Calculated properties

With DFT-r2SCAN, we obtain for monoclinic Ca2 Ge2 Ni1 (C2/m) a volume per atom of 20.7 A^3/atom.
With PET-OMat-S (machine-learned potential), we obtain for monoclinic Bi1 O3 Sr1 (P2$_1$/c) a volume per atom of 16.0 A^3/atom. When it is measured, the volume is 15.38 Å³/atom (diffraction).
With optPBE-vdW, we obtain for tetragonal C$_4$H$_8$I$_4$Sn (P-42$_1$c) a volume per atom of 19.6 A^3/atom. Experimentally, it has a volume of 19.25 Å³/atom (298 K, diffraction).
Calculations on tetragonal Cd2 Mg1 Se4 Zn1 (P-42m) with DFT-HSE06 yield a volume per atom of 26.8 A^3/atom.
Calculations on trigonal Al4 As5 In2 P1 (P3m1) with DFT-r2SCAN yield a volume per atom of 24.2 A^3/atom.
Calculations on RbCl (R3m) with PET-MAD-S 1.6 (machine-learned potential) yield a volume per atom of 36.0 A^3/atom. In experiments on RbCl (Fm-3m), the volume is 35.63 Å³/atom (diffraction).
Calculations on Zr4MoGa3 (I4/mcm) with HSE12s yield a volume per atom of 18.7 A^3/atom.
With DFT-PBEsol, we obtain for W2Ni (I4/mcm) a volume per atom of 13.9 A^3/atom.